Task: estimate the PBEsol result for YScAs (P4/nmm).
Answer: ρλ perpendicular to the c-axis 12.71 10⁻¹⁶ Ω m², isotropic Poisson ratio (VRH) 0.221, v$_L$ (polycrystal) 5.542 km/s, polycrystalline transverse sound velocity 3.317 km/s and Debye temperature from elastic constants 393.0 K

Q: What does PBEsol give for Y$_3$LiNiCuAl$_3$ (P$\bar{6}$)?
A: The lowest zone-center optical phonon frequency (negative if imaginary) is 110.2 1/cm, the phonon contribution to the basal-plane electrical resistivity at 300 K is 64.07 μΩ·cm, the ρ$_{ph}$(300 K) along c is 42.74 μΩ·cm, the e-ph coupling constant is 0.417 and the conduction-electron mean free path at 300 K is 3.395 nm.

Experimentally, CdMnTe2 (alloy, F-43m) has a band gap of 2.1 eV (293 K, optical absorption edge).
Q: What does LDA give for CdMnTe$_2$ (Pmm2) (remark: not the ground state)?
A: The calculated bandgap is 0.00 eV.

Q: What does PBEsol give for ZrSi$_2$O$_6$ (P$\bar{3}$1m)?
A: The static dielectric constant is 19.4.

Task: estimate the MEAM (force field) result for Si5C (P-6m2) (-2% uniaxial strain along [1-100]).
Answer: cell volume per atom 16.4 Å^3/atom

Q: What does LDA give for ZnGa$_2$SnAs$_4$ (I$\bar{4}$2m) (remark: doubtful: the gap is so narrow that the bands may be crossed or inverted)?
A: The calculated smallest direct gap is 0.025 eV.

Task: estimate the MS2 result for SrRuCdH$_6$ (Cm).
Answer: calculated smallest direct gap 2.785 eV

Q: What does PET-MAD-S 1.6 (machine-learned potential) give for BaZnGeSi$_2$ (I$\bar{4}$m2)?
A: The elastic stiffness coefficient c$_{44}$ is 31.61 GPa, the isotropic Poisson ratio (VRH) is 0.309, the v$_L$ (polycrystal) is 4.344 km/s, the polycrystalline transverse sound velocity is 2.285 km/s and the Debye temperature from elastic constants is 275.6 K.

Q: What does LDA give for LiYAuIn (F-43m) (remark: without LO-TO splitting)?
A: The highest phonon wavenumber at q = 0 (without LO–TO splitting) is 323 1/cm.

Q: What does r²SCAN+D3(BJ) give for C$_3$IN (P2$_1$/m) (at p = 6 GPa)?
A: The calculated bandgap is 2.28 eV.

Q: What does PET-OMat-S (machine-learned potential) give for SrMoF$_6$ (P312) (remark: without LO-TO splitting)?
A: The highest phonon wavenumber at q = 0 (without LO–TO splitting) is 585 1/cm.

Q: What does HISS+SOC give for Na$_2$PbBr$_4$ (Cmmm)?
A: The calculated bandgap is 3.83 eV.

Q: What does rVV10 give for Rb2PdS2 (Immm) (-0.5% uniaxial strain along [100])?
A: The calculated bandgap is 1.05 eV.

Task: estimate the PBEsol result for Cd$_3$HgO$_4$ (Pm$\bar{3}$m).
Answer: DOS within ~0.4 eV of E$_F$ 0.108 states/eV per atom, highest zone-center phonon frequency of the computed cell 361.7 1/cm and E$_{mix}$ (ref. CdO and HgO, both Fm$\bar{3}$m) 3.602 meV/atom

Task: estimate the r2SCAN result for half-Heusler TaFeSb.
Answer: harmonic mean of the directional hole effective masses 0.918 m_e

Task: estimate the LDA result for ScIn$_2$AlO$_6$ (C2/m).
Answer: calculated smallest direct gap 1.595 eV

Q: What does HSE06 give for Ba$_2$Al$_4$Si$_3$Ge (P$\bar{4}$m2) (remark: without LO-TO splitting)?
A: The highest phonon wavenumber at q = 0 (without LO–TO splitting) is 343 1/cm.

Task: estimate the PBEsol result for Ag₂BeGeSeTe₃ (P1) (-1.5% biaxial strain in the (001) plane).
Answer: strain energy per atom 2.221 meV/atom and average in-plane stress (tensile positive) -0.914 GPa

Q: What does PBEsol give for Ag$_2$HgZrTe$_4$ (I$\bar{4}$2m)?
A: The cell volume per atom is 32.7 Å^3/atom.

Q: What does r2SCAN give for B$_3$N$_2$P (C222) (at p = 6 GPa)?
A: The a-axis length is 3.935 Å, the lattice parameter b is 11.76 Å, the cell parameter along the c axis is 3.935 Å, the D$_{calc}$ is 3.336 g/cm³, the average distance from each atom to its closest neighbor is 1.665 Å and the min. B–1NN distance is 1.619 Å.

Task: estimate the HSE06 result for CoMoN$_2$ (P6$_3$mc).
Answer: DOS within ~0.2 eV of E$_F$ 0.097 states/eV per atom, spin polarisation of the electronic states near the Fermi level -40.83 % and largest atomic spin magnetic moment 2.379 μB

Task: estimate the PBEsol result for spinel Zn2SnO4 (Fd-3m).
Answer: lowest zone-center optical phonon frequency (negative if imaginary) 106.6 1/cm

Q: What does r2SCAN give for kesterite-type ZnCu₂GeS₄ (-1.5% biaxial strain in the (110) plane) (remark: without LO-TO splitting)?
A: The highest phonon wavenumber at q = 0 (without LO–TO splitting) is 378 1/cm.

Q: What does PBEsol give for NaScSe$_2$ (I$\bar{4}$2d)?
A: The lowest zone-center optical phonon frequency (negative if imaginary) is 54.93 1/cm, the one-third of the trace of the high-frequency dielectric tensor is 5.014, the mean long-wavelength refractive index is 2.239 and the birefringence (n$_e$ − n$_o$) is -0.089.

Q: What does WC give for TiIrBi (F$\bar{4}$3m)?
A: The elastic stiffness coefficient c$_{44}$ is 46.21 GPa, the isotropic Poisson ratio (VRH) is 0.357, the v$_L$ (polycrystal) is 4.186 km/s, the polycrystalline transverse sound velocity is 1.976 km/s and the Debye temperature from elastic constants is 242.7 K.

Q: What does r2SCAN give for Hg$_7$STe$_6$ (R$\bar{3}$m)?
A: The lowest zone-center optical phonon frequency (negative if imaginary) is -97.83 1/cm.

Measurements on unstrained Mg2SiO4 (Pnma) find a volume of 10.34 Å³/atom (296 K, diffraction).
Task: estimate the r2SCAN result for Mg$_2$SiO$_4$ (P$\bar{3}$m1) (+1.2% [1$\bar{1}$00] uniaxial strain).
Answer: cell volume per atom 10.5 Å^3/atom

Task: estimate the WC result for TaC (Cmcm).
Answer: calculated bandgap 0.00 eV

When SrSi2 (P4132) is measured, the volume is 23.26 Å³/atom (diffraction).
Q: What does SevenNet-0 (machine-learned potential) give for SrSi$_2$ (P4/nmm)?
A: The cell volume per atom is 23.1 Å^3/atom.

Task: estimate the rVV10 result for In$_4$Se$_3$S (R3m) (+1% [11$\bar{2}$0] uniaxial strain).
Answer: lowest zone-center optical phonon frequency (negative if imaginary) 19.34 1/cm

Task: estimate the vdW-DF result for CaAg$_2$S$_2$ (I4$_1$/amd).
Answer: cell volume per atom 23.0 Å^3/atom

Q: What does LDA give for GaAl$_2$N$_3$ (P$\bar{3}$m1) (at p = 8 GPa)?
A: The cell volume per atom is 8.2 Å^3/atom.